When HgSb2Te2Cl2 (C2/m) is calculated with r²SCAN, the mean distance between the tellurium site and the 3 closest atoms is 2.936 Å.
We ran AM05 on Mg2STe (R3m) (+4.5% biaxial strain in the (0001) plane, other dimensions held) and found that its elastic strain energy is 32.07 meV atom⁻¹ and its mean in-plane stress σ_∥ (positive = tensile) is 3.592 GPa.
We ran SevenNet-0 (machine-learned potential) on Ca2CdTe2S (Immm) and found that its formation enthalpy is -1.32 eV per atom.
When ScZn2Ga (P4/mmm) is calculated with GGA-PBEsol, the formation enthalpy is -0.40 eV per atom.
We ran GGA-PBEsol on magnetite (Fe3O4) (ε = +3% along [001], all other strain components zero) (remark: doubtful) and found that its lowest optical phonon frequency at Γ (imaginary shown as negative) is 170.1 cm-1.
When BaPtSeO6 (P312) is calculated with HSE, the computed min. direct gap is 3.845 eV.
When TiAlTa2C4 (P2/m) is calculated with HSE, the computed VBM–CBM gap is 0.00 eV.
We ran GGA-PBEsol on ZrTiCo2Cu2In2 (P-4m2) (+1.6% biaxial (110) strain at constant perpendicular cell length) and found that its lowest optical phonon frequency at Γ (imaginary shown as negative) is 56.42 cm-1.
We ran GGA-PBEsol on MoIr4Al5 (P4/mmm) and found that its density of states within about 0.2 eV of the Fermi energy is 0.428 states/eV per atom, its polycrystalline shear modulus in the Voigt-Reuss-Hill approximation is 108.7 GPa, its Hill Young's modulus E_H is 281.8 GPa, its C11 is 342.7 GPa, its C12 is 195.2 GPa and its C13 is 168.6 GPa.
When CsHS (P21/m) (constrained to the CsHSe lattice) is calculated with GGA-PBEsol, the static ε_r is 9.2.
When Pd2AlGa (P4/mmm) is calculated with r²SCAN+rVV10, the density of states within about 0.2 eV of the Fermi energy is 0.305 states/eV per atom and the mean Fermi velocity ⟨v_F⟩ is 9.905 10⁵ m/s.
When La2Rh2Sb (Immm) is calculated with GGA-PBEsol, the B_0 is 104 GPa.
We ran r²SCAN on Ta2WMo2 (I4mm) and found that its formation enthalpy is -0.18 eV per atom.
When K2AcLaS4 (P2/m) is calculated with DD-r²SCANH, the computed VBM–CBM gap is 4.47 eV.
When CuSn2Sb (R3m) is calculated with PET-OMAD-S (machine-learned potential), the B_0 is 61 GPa.
When RbPN2 (I4/mcm) is calculated with r²SCAN, the D_calc is 2.880 g/cm3, the average nearest-neighbor distance ⟨d_NN⟩ is 1.916 Å, the lattice constant a is 6.688 Å, the c is 7.448 Å, the mean N NN distance is 1.511 Å and the mean P NN distance is 1.511 Å.
When ZnTe (F-43m) (ε = +2.4% along [110], all other strain components zero) is calculated with HSE, the computed VBM–CBM gap is 2.04 eV. Measurements on unstrained ZnTe (F-43m) find a band gap of 2.26 eV.
When Mo3S4Se2 (P3m1) (constrained to the Zr3S4Se2 lattice) is calculated with PBEsol+SOC, the density of states within about 0.2 eV of the Fermi energy is 1.295 states/eV per atom, the maximum site-projected spin moment is 0.807 μB and the largest absolute orbital contribution to an atom's magnetic moment is 0.067 μB.
We ran SevenNet-0 (machine-learned potential) on ZrGeO4 (C2/m) and found that its B_0 is 127 GPa. In the lab, ZrGeO4 (I41/a) shows a bulk modulus of 238 GPa (high-pressure angle-dispersive powder X-ray diffraction).
When ScZrRuCo (P4mm) (+1.2% isotropic strain within the (100) plane) is calculated with r²SCAN, the average volume per atom is 16.5 A^3/atom.
When La6P2SeS3 (C2) is calculated with GGA-PBEsol, the formation enthalpy is -2.03 eV per atom.
We ran r²SCAN on Y3CuSnS7 (P63) (+3% biaxial (0001) strain at constant perpendicular cell length) and found that its elastic strain energy is 17.31 meV atom⁻¹ and its mean in-plane stress σ_∥ (positive = tensile) is 4.016 GPa.
We ran rMS-RPBEl on moncheite (PtTe2) and found that its density of states within about 0.4 eV of the Fermi energy is 0.389 states/eV per atom.
We ran vdW-DF-cx on AgBr3 (R-3m) (remark: doubtful: it relaxed to a cell whose proportions differ from the given one's by over 8%) and found that its average volume per atom is 29.5 A^3/atom.